Computed values

Crystal & Space group & Case & Method & Remark & Result & experiment \\
\hline
Ti5NbC3 & #157 & - & r²SCAN+SOC & - & volume per atom 13 Å^3/atom & - \\
AgAlSiTe2Se2 & #5 & - & GGA-PBEsol & - & static relative permittivity 11 & - \\
zinc-blende gallium nitride & - & - & GGA-PBEsol & - & volume per atom 11 Å^3/atom & GaN (P63mc): volume = 11.52 Å³/atom (diffraction) \\
MgP2 & #33 & - & GGA-PBEsol & - & B0 57 GPa & - \\
Sc3As2S & #164 & - & SevenNet-l3i5 (machine-learned potential) & - & volume per atom 20 Å^3/atom & - \\
HgZn4S5 & #82 & - & Stillinger-Weber (force field) & - & B0 83 GPa & - \\
NbMoCu2Al4 & #115 & - & PET-OMat-S (machine-learned potential) & without LO-TO splitting & highest Γ-point phonon frequency 404 cm^-1 & - \\
Ga2Al2N3As & #156 & +2% (0001) biaxial strain & r²SCAN & - & mean density of states in a window of roughly ±0.2 eV centred on EF 0.078 states/eV per atom; strain-induced change in total energy 8.025 meV per atom; mean biaxial stress (tension positive) 5.019 GPa & - \\
Zn4S2SeTe & #115 & - & r²SCAN & - & formation energy from the elements -0.8 eV/atom & - \\
IrPt3 & #47 & - & r²SCAN & - & electron-phonon resistivity at 300 K 17 micro-ohm cm & - \\
Rb2KTcO4 & #82 & - & LDA & - & calculated band-gap energy 0.8 eV & - \\
La6As2SbBi3 & #12 & at 3 GPa & HSE06 & - & calculated band-gap energy 0.0 eV & - \\
BaSiF6 & Fm-3m & +3% biaxial strain in the (001) plane & vdW-DF-cx & - & calculated band-gap energy 6.6 eV & - \\
In4Al3GaO12 & #2 & - & GGA-PBEsol & - & me* 0.24 m₀ & - \\
In5NAs4 & #44 & - & LDA & - & mean density of states in a window of roughly ±0.2 eV centred on EF 0.035 states/eV per atom & - \\
Pd8Te & #139 & -2% axial strain in the [001] direction & GGA-PBEsol & - & mean density of states in a window of roughly ±0.2 eV centred on EF 1.007 states/eV per atom; strain-induced change in total energy 1.226 meV per atom; uniaxial stress σ (positive in tension) -1.368 GPa & - \\